Simulation summary

Calculations on CsRbAu<sub>2</sub> [R-3m] with r2SCAN yield an energy of formation of -0.29 eV per atom. With r2SCAN+rVV10, we obtain for Ag<sub>2</sub>Nb<sub>2</sub>S<sub>5</sub> [P2<sub>1</sub>/m] a density of 5.48 g/cm³, an energy above competing phases of 24 meV/atom, a cohesive energy of 4.77 eV/atom and a states at Fermi level of 0.08 per eV per atom. With r2SCAN, we obtain for Ba<sub>2</sub>Sr<sub>2</sub>BeO<sub>5</sub> [P-1] a density of 4.99 g/cm³, an energy above competing phases of 146 meV/atom and a cohesive energy of 5.34 eV/atom. With r2SCAN, we obtain for a (001)-oriented surface of Zn<sub>2</sub>SiO<sub>4</sub> [P4<sub>1</sub>22] an ionization potential of 6.10 eV. Calculations on rock-salt VC (spin polarisation off) with r2SCAN yield a volume of 8.9 Å³ per atom. As measured, VC (Fm-3m) has a volume of 9.14 Å³/atom (diffraction). Calculations on β-Si3N4 [P63/m] with r2SCAN yield a net moment of 0.00 μB per atom. Calculations on Tl<sub>2</sub>SnS<sub>2</sub> [P-3m1] with PBEsol yield a bulk modulus of 28 GPa. With r2SCAN+U, we obtain for Sr<sub>9</sub>LaNi<sub>5</sub>O<sub>20</sub> [I4] a bulk modulus of 121 GPa. Calculations on BaCo2NbN3 [P21/m] with r2SCAN yield a density of 6.60 g/cm³, an energy above competing phases of 104 meV/atom, a cohesive energy of 5.27 eV/atom and a states at Fermi level of 0.27 per eV per atom. With r2SCAN+rVV10, we obtain for MnIrGe [Pnma] a volume of 15.0 Å³ per atom. Calculations on VSbF<sub>8</sub> [P1] with r2SCAN+rVV10 yield a calculated band gap of 1.35 eV. Calculations on Ga<sub>2</sub>Sn<sub>2</sub>O<sub>5</sub> [Cccm] with r2SCAN+rVV10 yield an energy of formation of -1.74 eV per atom. Calculations on LaTaCuSi [P4/nmm] with r2SCAN yield a density of 8.43 g/cm³, an energy above competing phases of 79 meV/atom, a cohesive energy of 5.56 eV/atom and a states at Fermi level of 0.52 per eV per atom. With r2SCAN, we obtain for Mn<sub>2</sub>Ir<sub>3</sub>B<sub>2</sub> [Cmmm] a largest atomic moment of 3.89 μB, a magnetisation of 0.00 T, a size of the spin polarisation at Fermi level of 0.00 % and a lead of parallel spins over the best other order of -190.1 meV per magnetic atom. Calculations on ZrO<sub>2</sub> [C2/c] (spin polarisation off) with r2SCAN yield an energy of formation of -3.53 eV per atom. As measured, ZrO2 (baddeleyite, P21/c) has a formation enthalpy of -1100.6 kJ/mol. With r2SCAN+rVV10, we obtain for Al2GeSb2 [P3m1] an energy of formation of -0.16 eV per atom.